First-principles data

formula  symmetry  system  method  remark  cell volume per atom [A^3/atom]  measured
monoclinic C₂₂H₁₆N₂  P2₁/c, #14  pressurized to 0.5 GPa  rVV10  -  9  C22H16N2 (P21/c) at ambient pressure: volume = 10.29 Å³/atom (120 K, diffraction)
hexagonal Mo1 Ni5  P6̄2m, #189  pressurized to 5 GPa  GGA-PBEsol  -  11  -
Ga2CrTeO8  Cmmm  -1.2% biaxial strain in the (001) plane  r²SCAN  -  10  -
Ir2NiSn  P4/mmm  -  GGA-PBEsol  -  14  -
trigonal Al3 In1 N2 P2  P3m1, #156  -  GGA-PBEsol  -  16  -
monoclinic La1 Ni1 O3 Rb1  C2/m, #12  -  PBE+U  -  17  -
Nb2MoWSe8  Pm  -2% biaxial strain in the (001) plane  r2SCAN+D3(BJ)  -  20  -
cubic Ag1 Pd1 Y2  Fm3̄m, #225  -  r2SCAN-L  -  23  -
tetragonal Al1 Fe1 Ga1  P4₂/mmc, #131  -  r²SCAN  not the ground state  15  -
SnCd3S4  Pm  -  TM  -  25  -
Ti4CN3  Cmmm  -  PET-OMAD-S (machine-learned potential)  -  9  -
CsKNa2Te2  P21/m  -  r²SCAN  -  38  -
tetragonal Cu4 La4 O4 S1 Se3  P4mm, #99  uniaxially strained by +0.8% along [110]  GGA-PBEsol  -  17  -
monoclinic As1 In8 P3 Sb2  Pm, #6  -  r²SCAN  -  24  -
USSe  Pnma  +1% uniaxial strain along [100]  r²SCAN  -  22  -
L12 VRh₃  -  (001) in-plane biaxial strain of +1.6%  MS-PBEl  -  14  unstrained VRh3 (Pm-3m): volume = 13.55 Å³/atom (diffraction)
SrMg2Au2Si2  R-3m  -  GGA-PBEsol  -  20  -
trigonal Ba1 O6 Te1 W1  P3, #143  -  PET-OMat-S (machine-learned potential)  -  17  -
cubic Co1 O6 P1 Pb2  Fm3̄m, #225  -  r²SCAN  -  11  -
triclinic Au2 Nb3 V1  P1, #1  -  PET-OMAD-S (machine-learned potential)  -  16  -
triclinic F3 Ge3 O4 Sb1  P1, #1  -  GGA-PBEsol  -  17  -
Mg2Zr2Mn  I4/mmm  -  r²SCAN  -  20  -
tetragonal Fe1 Lu1 Si1  P4/nmm, #129  -  r2SCAN+rVV10  -  16  -
rutile SnO₂  P4₂/mnm, #136  -  MS-B86bl  -  12  volume = 11.91 Å³/atom (diffraction)